First-principles data

formula  symmetry  case  functional  volume [Å³ per atom]  experimental value
beta-Ge3N4  -  uniaxial [0001] strain of -1%  GGA-PBE  12.6  -
RuCoNiSi6  P3m1, no. 156  -  GGA-PBEsol  13.4  -
ZrVC2  C2/m, no. 12  -  PET-OMat-S (machine-learned potential)  11.0  -
α-CsCl  Pm-3m, no. 221  -  GGA-PBEsol  33.6  volume = 34.84 Å³/atom (diffraction)
Cs2LiInCl6  P4/mmm, no. 123  biaxial ε∥ = +1.6%, (001) plane  GGA-PBEsol  28.4  unstrained Cs2LiInCl6 (R-3m): volume = 28.02 Å³/atom (diffraction)
LaNi2Ge2  I4/mmm, no. 139  -  GGA-PBE  17.6  -
GdY2MoB7  Cmcm, no. 63  -  PBE+U  12.1  -
Hf2Ta  P-3m1, no. 164  pressurized to 1 GPa  PET-OMat-S (machine-learned potential)  20.8  -
SrLa2Sn3O9  P-3m1, no. 164  pressurized to 5 GPa  PET-OMat-S (machine-learned potential)  14.5  -
Sr2PNbO6  P4/mmm  -  GGA-PBEsol  12.6  -
CoNiCu  P3m1, no. 156  -  EAM (force field)  11.3  -
wurtzite AgI  -  -  MACE-MPA-0+D3(BJ) (machine-learned potential)  34.5  volume = 34.03 Å³/atom (diffraction)